Measurements on Ag (Fm-3m) find a mean surface energy of 1.14 J/m² (crystal-vapor). At the EAM (force field) level, Ag(10-11) surface [#166] (4.9 Å slab) shows a surface energy per unit area of 0.65 J/m2.

According to LAK, In3AsSb2(100) surface [#119] (9.1 Å slab) (remark: doubtful: it includes the strain energy of another functional's geometry) has a surface energy per unit area of 0.45 J/m2.

At the LAK level, AgCuS(010) surface [#63] (13.4 Å slab) shows an IP of 4.92 eV.

According to LDA, a neutral Mo monovacancy in ordered W0.5Mo0.5Se0.5Te1.5 [#156] (pure-element reservoirs, 24-atom supercell) (remark: doubtful: it includes the strain energy of another functional's geometry) has an E_f of 3.85 eV.

According to GGA-PBEsol, a Ga dopant on an Al site in CaF2-type PtAl2 (on 1 of 16 sublattice sites) has a substitutional energy of 0.41 eV.

In the lab, MoTe2 (P63/mmc) shows an electron affinity of 4.14 eV (film, 5.6 nm, UPS valence edge combined with the Tauc gap). At the r2SCAN+rVV10 level, a two-dimensional structure of α-MoTe2 (thickness of 2 layers) shows an electron affinity χ of 3.92 eV.

According to r²SCAN, the (001) surface of RuTe2 [Pa-3] (12.8 Å film) has a surface energy per unit area of 0.89 J/m2.

At the r²SCAN level, a Fe dopant on a Hf site in Ba3ZrHf2O9 [#123] (on 1 of 4 sublattice sites) shows a substitutional energy of 7.84 eV.

At the CHGNet 0.3.0 (machine-learned potential) level, layered hexagonal AlN(10-10) surface (8.6 Å slab) shows a surface energy per unit area of 1.37 J/m2.

At the WC level, TaVP2O10 [#8] (remark: doubtful: it includes the strain energy of another functional's geometry) shows a mixing energy relative to VPO5 and TaPO5 in the C2/m structure of 11.43 meV per atom.

According to LDA, B3 MgTe(110) surface (11.5 Å slab) has an electron affinity χ of 3.66 eV.

At the HSE06@PBE level, the (10-10) surface of hexagonal InGaO3 [P63/mmc] (11.5 Å film) shows an IP of 7.25 eV.